DFT results

Zn2Ge2AsP3 [C2, no. 5], (11-1) face, outermost layer ZnGeAsP, subsurface ZnGeP2, from the bulk band edges by r2SCAN → electron affinity 3.89 eV
pyrite-type MnTe2 [Pa-3, no. 205] by r2SCAN+rVV10 → volume 27.4 Å³/atom; vs measured: volume = 27.89 Å³/atom (diffraction)
C18H10Cl8CuF4N2S2 [P-1], (10-1) surface, ending in H over Cl by r2SCAN+rVV10 → surface energy 0.14 J/m2
BaNiF4 [Cmc21], F migration by the interstitial mechanism, charge: -1, path: the easiest that leads in all three directions by r2SCAN+U on a learned potential's paths → migration barrier in all three directions 0.63 eV